Task: estimate the rVV10 result for skippenite (Bi2Se2Te).
Answer: theoretical max. energy gap near E_F 0.457 eV and theoretical energy gap between occupied and unoccupied states 0.457 eV
Experimentally, Bi2Se2Te (alloy, R-3m) has a band gap of 0.25 eV (ARPES at 10-80 K).

Q: What does PBEsol give for a P substitutional on O (PO) (site 2 of 3) in KInGe2O6 (#15) (1 out of 24)?
A: The energy of substitution is 5.3 eV.

Task: estimate the AM05 result for Hf2Cr3Al (#166).
Answer: N(E) within ~0.4 eV of E_F 1.127 states/eV per atom

Task: estimate the r2SCAN result for a Mn substitutional on Cu (MnCu) in Pd5Cu2Sb (#69) (1 out of 8).
Answer: lattice constant a 9.266 Å, b-axis length 9.267 Å, lattice constant c 11.34 Å, average distance from the impurity site to the 9 nearest atoms 2.609 Å and relative change in mean atomic volume 0.812 %

Task: estimate the HSE06 result for an I substitutional on Te (ITe) in Ag3SiTe4 (#121) (1 out of 16) (remark: doubtful: it includes the strain energy of another functional's geometry).
Answer: energy of substitution -0.6 eV

Task: estimate the HSE06 result for an In substitutional on Pd (InPd) in Hf4PdGa (#124) (1 out of 4).
Answer: N(E) within ~0.4 eV of E_F 0.766 states/eV per atom

Task: estimate the sX-LDA result for the neutral S vacancy (VS) in SrLaAuSTe2 (#63) (36-site supercell).
Answer: theoretical max. energy gap near E_F 1.160 eV and theoretical energy gap between occupied and unoccupied states 1.160 eV

Task: estimate the PBEsol result for the (001) surface of Rh (Fm-3m) (9.4 Å film).
Answer: N(E) within ~0.2 eV of E_F 1.523 states/eV per atom